Computed values

orthorhombic LaPtAuAl<sub>5</sub> (space group Imm2) by PET-OMat-S (machine-learned potential) (remark: without LO-TO splitting) → highest phonon wavenumber at q = 0 (without LO–TO splitting) 427 cm^-1
trigonal In<sub>5</sub>AlN<sub>3</sub>P<sub>3</sub> (space group P3m1), neutral interstitial fluorine atom (F<sub>i</sub>), 36-atom cell by DFT-PBEsol → electronic density of states near the Fermi level (within about 0.4 eV) 0.124 states/eV per atom
tetragonal MnAu<sub>2</sub>Ag (space group I-4m2), (100) facet, 4.0 Å film by PBEsol+SOC → magnetic moment per atom 1.1 μB per atom
tetragonal Li<sub>2</sub>RaSnSe<sub>4</sub> (space group I-42m) by DFT-PBEsol → bulk elastic modulus 34 GPa
monoclinic Mn<sub>3</sub>Pt<sub>5</sub> (space group P2/m), neutral interstitial hydrogen atom (H<sub>i</sub>), 32-atom cell by DFT-PBEsol → electronic density of states near the Fermi level (within about 0.4 eV) 0.636 states/eV per atom, total spin magnetic moment of the cell 0.088 Bohr magnetons, highest spin moment of any atom 3.618 Bohr magnetons
tetragonal Pd<sub>2</sub>MnTe<sub>4</sub> (space group I4<sub>1</sub>/amd), selenium-on-tellurium substitution (SeTe), 1 in 16 by PBEsol+DMFT → maximum dynamically screened moment of a d shell in the paramagnetic state 3.545 Bohr magnetons, max. instantaneous d moment 3.712 Bohr magnetons
trigonal Zr<sub>2</sub>S (space group P-3m1), chlorine-on-sulfur substitution (ClS), 1 in 9 by DFT (LDA) → electronic density of states near the Fermi level (within about 0.4 eV) 0.524 states/eV per atom
tetragonal K<sub>2</sub>HgSnSe<sub>4</sub> (space group I-42m), (001) facet, 10.4 Å film by MS1 → electron affinity 5.3 eV
cubic Ca<sub>2</sub>Nb<sub>2</sub>O<sub>7</sub> (space group Fd-3m) by DFT-HSE06 → unit-cell edge length a 10.41 Å [measured: a = 10.34 Å (diffraction)]
Nb2V3Al (space group R-3m), Hf substituting for V, 1 in 12 by MGGAC → electronic density of states near the Fermi level (within about 0.4 eV) 0.980 states/eV per atom
Hf3ZrSe7Te (space group P3m1), neutral Hf vacancy (site 2 of 3), 36-atom cell, from the pure elements by mBEEF (remark: doubtful: it includes the strain energy of another functional's geometry) → formation energy 7.9 eV
tetragonal Sr<sub>2</sub>Sb<sub>2</sub>Te (space group I4/mmm), (101) facet, 8.3 Å film by DFT-HSE06 → calculated E<sub>g</sub>^dir 0.580 eV
rhombohedral TiTa<sub>2</sub>Nb<sub>3</sub>C<sub>3</sub> (space group R3), neutral interstitial nitrogen atom (N<sub>i</sub>), 36-atom cell, from the pure elements by DFT-r2SCAN → formation energy -2.6 eV
monoclinic NiCu<sub>3</sub> (space group C2/m), neutral vacancy on the copper sublattice (VCu) (site 1 of 3), 32-atom cell by DFT-r2SCAN → average outward relaxation of the first-neighbor shell around the defect -0.029 Å, maximum change in position of a host atom 0.046 Å
tetragonal YCuOSe (space group P4/nmm), (100) facet, 3.8 Å film by HISS → calculated E<sub>g</sub>^dir 2.344 eV [measured: bulk YCuOSe (P4/nmm): optical gap 2.58 eV (polycrystal, bulk)]
CuFeSb, (11-20) film, about 8 Å thick, with Au for the outermost Cu by DFT-HSE06 → electronic density of states near the Fermi level (within about 0.2 eV) 0.305 states/eV per atom, spin polarization near the Fermi level 15.24 %, highest spin moment of any atom 3.167 Bohr magnetons